Calculated properties

Zr$_3$PAs (Cmcm) | MS0 (remark: doubtful: it includes the strain energy of another functional's geometry) | energy of formation: -1.02 eV/atom
Al$_2$Ga$_5$P$_3$Sb$_4$ (Cm), gallium-site germanium ($\mathrm{Ge_{Ga}}$) (site 3 of 5), 1 in every 15 substituted | r2SCAN meta-GGA (remark: doubtful) | net spin moment of the cell: 0.375 μB | largest spin moment on one atom: 0.046 μB
Cr$_4$Mo$_5$ (I4/mmm), neutral vacancy on the molybdenum sublattice ($\mathrm{V_{Mo}}$) (8-fold site), 27-atom cell, Cr-rich growth conditions | DFT-LDA (remark: doubtful: it includes the strain energy of another functional's geometry) | defect formation energy: 3.09 eV
BaLa3Ag4 (P4/mmm), neutral La-on-Ba antisite, 32-atom cell, from the pure elements | HSE06 hybrid DFT (remark: doubtful: it includes the strain energy of another functional's geometry) | defect formation energy: -0.45 eV
ordered TiTa$_{0.5}$Nb$_{0.5}$N$_2$ (I4/mmm) | MACE-MPA-0 (machine-learned potential) | energy of formation: -1.37 eV/atom
ZnAl (P4/nmm), neutral C interstitial, 32-atom cell | r2SCAN meta-GGA (remark: doubtful) | density of states within about 0.4 eV of the Fermi level: 0.298 states/eV per atom
uranium diantimonide (P4/nmm), antimony-site germanium ($\mathrm{Ge_{Sb}}$) (5-fold site), 1 in every 16 substituted | DFT (PBEsol) | density of states within about 0.4 eV of the Fermi level: 2.173 states/eV per atom | spin polarisation near the Fermi level: 2.67 % | net spin moment of the cell: 0.528 μB | largest spin moment on one atom: 1.760 μB
CrTi$_2$CN$_2$ (Immm), neutral interstitial nitrogen ($\mathrm{N_{i}}$), periodic cell with 30 atoms | HSE06 hybrid DFT | density of states within about 0.4 eV of the Fermi level: 0.148 states/eV per atom | spin polarisation near the Fermi level: -55.20 % | net spin moment of the cell: 11.02 μB | largest spin moment on one atom: 2.435 μB
GaRhSb (F$\bar{4}$3m) | DFT (PBEsol) | density of states within about 0.4 eV of the Fermi level: 0.397 states/eV per atom
Pd$_2$Te$_3$ (P$\bar{3}$m1) | HISS | density of states within about 0.2 eV of the Fermi level: 0.455 states/eV per atom
CuErSi (P6$_3$/mmc), neutral silicon-on-copper antisite ($\mathrm{Si_{Cu}}$), periodic cell with 24 atoms | DFT (PBEsol) | mean outward shift of the defect site's first shell of neighbours: 0.029 Å | largest shift of a host atom: 0.029 Å
BiAs$_3$S$_6$ (P2$_1$/m), freestanding sheet, 1-layer | DFT-LDA | electron affinity: 4.60 eV
antiperovskite SnCa$_3$O, oxygen-site carbon ($\mathrm{C_{O}}$), 1 in every 8 substituted | r2SCAN meta-GGA | substitution energy: 7.62 eV
Ga$_3$As$_2$Sb (P$\bar{4}$m2), neutral vacancy on the arsenic sublattice ($\mathrm{V_{As}}$) (site 3 of 3), pure-element reservoirs, 24-atom supercell | DFT-LDA (remark: doubtful: it includes the strain energy of another functional's geometry) | defect formation energy: 3.05 eV
Co2PtRh12 (I4/m) | PET-OMat-S (machine-learned potential) | bulk modulus: 222 GPa
lithium niobite (P6$_3$/mmc), lithium-site tungsten ($\mathrm{W_{Li}}$), 1 in every 8 substituted | r2SCAN meta-GGA (remark: doubtful: differences from other cells or methods may come from unequal k-meshes, smearings or other settings) | largest spin moment on one atom: 0.782 μB
Ag$_3$CaSrBaO$_6$ (Cm) | SevenNet-l3i5 (machine-learned potential) (remark: doubtful: the cell and its end members may not have kept one structure) | energy of mixing from BaSr2Ag3O6 and BaCa2Ag3O6 in the C2/m structure: -0.817 meV/atom
Al$_2$CoMn$_2$B$_2$ (Cmmm) | PET-OMat-S (machine-learned potential) | bulk modulus: 198 GPa
wurtz-stannite CdLi$_2$GeO$_4$, germanium-site gallium ($\mathrm{Ga_{Ge}}$), 1 in every 4 substituted | HSE06 hybrid DFT | calculated widest gap near the Fermi level: 2.542 eV | calculated gap between filled and empty levels: 1.342 eV | net spin moment of the cell: 1 μB | largest spin moment on one atom: 0.516 μB
ytterbium dibromide(1 1 0) slab (Pbcn), t$_{film}$ = 10.1 Å | HSE12s | ionization energy: 6.57 eV
C40 VSi2 (P6222), (11-20) surface, 9.8 Å film | DFT (PBEsol) | work function: 4.36 eV; vs measured: VSi2 (P6222): work function = 3.2 eV (298 K)
Al$_8$Co$_2$Fe(0 0 1) slab (Immm), t$_{film}$ = 10.6 Å | r2SCAN meta-GGA (remark: not the ground state; doubtful) | work function: 4.54 eV
HfTi3Au4 (Fmm2) | PBEsol+DMFT | calculated band gap: 0.00 eV
Ruddlesden-Popper distrontium titanate, titanium-site ruthenium ($\mathrm{Ru_{Ti}}$), 1 in every 5 substituted | r2SCANh (remark: doubtful) | calculated widest gap near the Fermi level: 1.556 eV; vs measured: undoped Sr2TiO4 (I4/mmm): band gap = 3.5 eV (powder, UV-Vis against BaSO4)